First-principles data

- PtNi₂Si₄ (R-3m), at 3 gigapascals: r²SCAN+rVV10 V/N 13.3 A^3/atom
- Mn₂CoIn (F-43m): HISS (remark: not the ground state; doubtful) V/N 17.6 A^3/atom
- D022 TiAl₃: PET-OMAD-S (machine-learned potential) V/N 15.6 A^3/atom
- FeB-type MnB (Pnma), -2% isotropic strain within the (100) plane: PET-OMat-S (machine-learned potential) V/N 8.2 A^3/atom [experiment: unstrained MnB (Pnma): volume 8.59 Å³/atom (300 K, diffraction)]
- ordered Fe₃Sn₀.₅Si₀.₅ (P4/mmm): r²SCAN (remark: doubtful: it relaxed to a cell whose proportions differ from the given one's by over 8%) V/N 12.6 A^3/atom
- Cs2PdTe2 (Immm): PET-OMAD-S (machine-learned potential) V/N 37.1 A^3/atom
- D022 NbPd₃ (I4/mmm), -1% isotropic strain within the (110) plane: optB86b-vdW V/N 15.1 A^3/atom [experiment: unstrained NbPd3 (I4/mmm): volume 14.90 Å³/atom (diffraction)]
- Al₃PSb₂ (P3m1): GGA-PBEsol V/N 26.1 A^3/atom
- Sc₆PdAuIn₄ (I4/mmm): HSE V/N 21.3 A^3/atom
- half-Heusler TiNiSb: DFT-LDA V/N 16.4 A^3/atom [experiment: volume 16.87 Å³/atom (diffraction)]
- In₂GaN₂As (P3m1): GGA-PBEsol V/N 17.6 A^3/atom
- Nb₂GaC MAX phase, +1.6% isotropic strain within the (10-10) plane: CHGNet 0.3.0 (machine-learned potential) V/N 14.9 A^3/atom
- La2Pt (I4/mcm): r²SCAN+rVV10 V/N 29.0 A^3/atom
- AuIrSe₂ (R-3m): PET-OMat-S (machine-learned potential) V/N 23.0 A^3/atom
- YFe₂Ga₂C (P4/mmm), -3% isotropic strain within the (001) plane: DFT-LDA V/N 12.4 A^3/atom
- Ti₄Pd₃PtGe₄ (P-43m): PET-OMat-S (machine-learned potential) V/N 17.7 A^3/atom
- Ta₃B₄ (Immm): HSE V/N 10.3 A^3/atom [experiment: volume 10.30 Å³/atom (diffraction)]
- 1T-HfSe2 (P-3m1), +1.5% biaxial strain in the (0001) plane: r²SCAN+rVV10 V/N 25.8 A^3/atom
- Ga2S2Te (I41md), +1.5% biaxial strain in the (110) plane: MACE-MPA-0 (machine-learned potential) V/N 27.8 A^3/atom
- CdPSe₃ (R-3): r²SCAN+D3(BJ) V/N 24.7 A^3/atom
- TaPd₆Sb (P4/mmm): GGA-PBEsol V/N 15.4 A^3/atom
- Zn₃Al₃SbAs₂Se₃ (Cm): DFT-LDA V/N 23.0 A^3/atom
- W3VSi2C6 (P3m1), at 10 GPa: WC V/N 11.2 A^3/atom
- Hf₃Se₄Te₂ (C2/m), -3% isotropic strain within the (100) plane: r²SCAN+D3(BJ) V/N 26.7 A^3/atom
- Cu₃Sn (I4/mmm): r²SCAN+SOC V/N 14.0 A^3/atom [experiment: Cu3Sn (Cmcm): volume 14.29 Å³/atom (293 K, diffraction)]
- Se (P4₂/mnm): rVV10 V/N 28.5 A^3/atom [experiment: Se (P21/c): volume 29.25 Å³/atom (150 K, diffraction)]
- V₂Ru₃Zn (P4/mmm), -0.8% [001] uniaxial strain: HSE12 V/N 13.2 A^3/atom
- Nb9Fe2Ru (C2/m), +2% biaxial strain in the (001) plane: r²SCAN V/N 16.5 A^3/atom
- rhombohedral LaGaO3 (R-3c), +3.6% biaxial strain in the (0001) plane: GGA-PBEsol V/N 12.3 A^3/atom [experiment: unstrained LaGaO3 (R-3c): volume 11.91 Å³/atom (diffraction)]
- HfSnS4 (P-3m1), +1.5% biaxial strain in the (0001) plane: PET-OMAD-S+D3(BJ) (machine-learned potential) V/N 21.1 A^3/atom
- ordered In₀.₈Al₀.₂Sb (R3m): PET-OMAD-S (machine-learned potential) V/N 33.5 A^3/atom
- ZnTe (F-43m): GGA-PBEsol V/N 27.9 A^3/atom [experiment: volume 28.22 Å³/atom (diffraction)]